Calculated properties

Within r²SCAN, Be4 Fe1 Sn1 (F-43m) is found to have a cell volume per atom of 9.9 Å3/atom.
RaSrCaFeS6 (F-43m) (spins alternating (001) planes) was studied in PBEsol, where its cell volume per atom equals 22.7 Å3/atom.
Within HSE06, As3 B2 In2 N1 (Amm2) is found to have a cell volume per atom of 18.0 Å3/atom.
Ag1 La1 Mg1 Pb2 (I-4m2) was studied in r2SCAN-L, where its cell volume per atom equals 27.4 Å3/atom.
Within r²SCAN, NbIr (P4/mmm) is found to have a cell volume per atom of 15.9 Å3/atom. In experiments on it, the volume is 15.66 Å³/atom (diffraction).
Within r2SCAN+D3(BJ), Br4 Xe1 (I4/m) (P = 4 GPa) is found to have a cell volume per atom of 30.2 Å3/atom.
hcp Al (P63/mmc) was studied in EAM (force field), where its cell volume per atom equals 17.0 Å3/atom. In the lab, Al (Fm-3m) shows a volume of 16.60 Å³/atom (diffraction).
Within PBEsol, MgWSe4 (P2/c) is found to have a cell volume per atom of 23.1 Å3/atom.